First-principles data

DFT (PBE) predicts that Pb4SnS4Se (space group R3m) (-0.8% biaxial strain in the (11-20) plane) has an energy relative to the unstrained cell of 1.136 meV/atom and a mean in-plane stress, positive in tension of -0.802 GPa.
optB88-vdW predicts that Pd<sub>5</sub>Hg (space group P3m1, No. 156) (+1% (11-20) biaxial strain) (remark: doubtful) has a density of states within about 0.4 eV of the Fermi level of 1.219 states/eV per atom.
AM05 predicts that Zn<sub>5</sub>S<sub>3</sub>Se<sub>2</sub> (space group I-4m2, No. 119) has a formation energy of -0.71 eV per atom.
RPBE gives Ge<sub>2</sub>BiSb<sub>3</sub>Te<sub>8</sub> (space group Cm, No. 8) (remark: doubtful: it includes the strain energy of another functional's geometry) a formation energy of 0.03 eV per atom.
rVV10 gives NbPtS2Se2 (space group C2/m) (on the lattice of VPtS2Se2) a mean distance to the nearest neighbour of 2.506 Å and a mean distance from the Nb site to its 6 nearest neighbours of 2.563 Å.
DFT (PBE) predicts that delafossite AgCrO<sub>2</sub> (space group R-3m, No. 166) (remark: not the ground state) has a lattice constant a of 3.017 Å, a lattice constant c of 18.74 Å, a density of 6.472 g/cm³ and a mean distance to the nearest neighbour of 2.036 Å. As measured, it has a = 2.984 Å (delafossite, quoted from earlier experiment) and a density of 6.63 g/cm³ (delafossite type).
DFT (PBEsol) predicts that a two-dimensional structure of WSeS has a calculated smallest direct gap of 1.832 eV.
DFT (r2SCAN) predicts that β-PbO<sub>2</sub> (space group P4<sub>2</sub>/mnm, No. 136) has a lattice constant a of 4.994 Å, a lattice constant c of 3.412 Å, a density of 9.334 g/cm³ and a mean distance to the nearest neighbour of 2.170 Å. When it is measured, a = 4.946, c = 3.379 Å (rutile) and the density is 9640 kg/m³ (298 K).
DFT (PBEsol) predicts that CdZn4S5 (space group R3m) has a mean electron effective mass of 0.16 electron masses.
HSE06@PBE gives HgBe<sub>3</sub>S<sub>4</sub> (space group Pm, No. 6) (at p = 4.5 GPa) a calculated smallest direct gap of 2.935 eV.
HSE06@PBE gives PbCdGeS<sub>4</sub> (space group I-4, No. 82) (+2.4% (001) biaxial strain) a calculated smallest direct gap of 3.047 eV.
PBE0 gives SiGe (space group R3m, No. 160) a calculated band gap of 1.68 eV. In experiments on Si0.5Ge0.5 (alloy, amorphous), the optical gap is 1.45 eV (film, hydrogenated a-Si,Ge:H, about 50 at.% Ge, glow discharge, Tauc plot).
WC predicts that Ga<sub>3</sub>PAs<sub>2</sub> (space group Imm2, No. 44) has a calculated band gap of 0.76 eV.
PET-OMat-S (machine-learned potential) gives HfZr<sub>3</sub> (space group Pmmm, No. 47) a formation energy of 0.04 eV per atom.
DFT (PBE) predicts that In<sub>4</sub>AsPSb<sub>2</sub> (space group Pm, No. 6) (+1% [100] uniaxial strain) has a calculated band gap of 0.00 eV.
DFT (r2SCAN) predicts that TiSiO<sub>4</sub> (space group Cmmm, No. 65) has a calculated band gap of 1.63 eV.
MACE-MPA-0 (machine-learned potential) predicts that CoPt (space group Pmma, No. 51) has a formation energy of -0.08 eV per atom. As measured, CoPt (P4/mmm) has a formation enthalpy of -26.8 kJ/mol (ordered).
DFT (PBEsol) gives MgCd<sub>2</sub>Hg<sub>3</sub>Se<sub>6</sub> (space group P3m1, No. 156) (+3% [1-100] uniaxial strain) a lattice constant a of 4.396 Å, a lattice constant c of 20.86 Å, a density of 6.451 g/cm³, a mean distance to the nearest neighbour of 2.633 Å, a shortest distance from Se to its first shell of neighbours of 2.584 Å and a longest distance from Se to its first shell of neighbours of 2.672 Å.
DFT (LDA) gives BaGeCl<sub>4</sub> (space group P4/nmm, No. 129) a hole mass (harmonic mean over directions) of 7.750 m_e.
revPBE predicts that GaBSb<sub>2</sub> (space group P3m1, No. 156) has a volume of 24.8 Å³ per atom.
HSE06@PBE gives ZnPdO<sub>2</sub> (space group Pmna, No. 53) a calculated band gap of 2.68 eV.
MACE-MPA-0 (machine-learned potential) gives PdNi7Si8 (space group Pm) a bulk modulus of 162 GPa.
DFT (r2SCAN) predicts that β-GeTe has a lattice constant a of 5.960 Å, a density of 6.283 g/cm³ and a mean distance to the nearest neighbour of 2.980 Å. In experiments on it, a = 6.012 Å (β, cubic) and the density is 6.16 g/cm³ (cubic, 298 K).
MACE-MPA-0 (machine-learned potential) predicts that NbMo (space group Cmmm) (-3% biaxial strain in the (001) plane, other dimensions held) (remark: without LO-TO splitting) has a highest zone-center phonon frequency of 279 cm⁻¹.
SevenNet-0 (machine-learned potential) predicts that AlCdInO<sub>4</sub> (space group R3m, No. 160) has a shear modulus (Hill average) of 34.87 GPa, a Young's modulus (Hill average) of 96.91 GPa, an elastic constant C11 of 191.5 GPa, an elastic constant C12 of 110.0 GPa, an elastic constant C13 of 119.8 GPa and an elastic constant C33 of 246.4 GPa.
DFT (LDA) gives NaGa<sub>4</sub> (space group I4/mmm, No. 139) (-1.2% (001) biaxial strain) a density of states within about 0.2 eV of the Fermi level of 0.209 states/eV per atom.
r²SCAN+rVV10 predicts that GeSi11 (space group C2) (remark: doubtful) has a mean electron effective mass of 0.26 electron masses.
DFT (PBE) predicts that Lu<sub>3</sub>NiGa<sub>5</sub> (space group P-62m, No. 189) (+1% strain along [0001], no Poisson relaxation) has a mean distance to the nearest neighbour of 2.691 Å, a shortest distance from Lu to its first shell of neighbours of 2.771 Å and a longest distance from Lu to its first shell of neighbours of 3.562 Å.
DFT (LDA) gives Mg<sub>3</sub>Zn<sub>2</sub>O<sub>5</sub> (space group I4/mmm, No. 139) (at p = 10 GPa) a volume of 8.8 Å³ per atom.
RPBE gives Cr2O3 (space group R-3c) a largest spin moment on one atom of 2.458 μB. Measurements on it find an ordered moment of 2.76 μB (corundum, for Cr).
PBEsol+U predicts that LuZn<sub>3</sub>PAs<sub>2</sub> (space group P-6m2, No. 187) (+1% [0001] uniaxial strain) has a volume of 24.4 Å³ per atom.
GFN1-xTB (tight binding) predicts that 3C-GaP (at p = 4 GPa) has a volume of 21.4 Å³ per atom. As measured, GaP (F-43m) at ambient pressure has a volume of 20.24 Å³/atom (diffraction).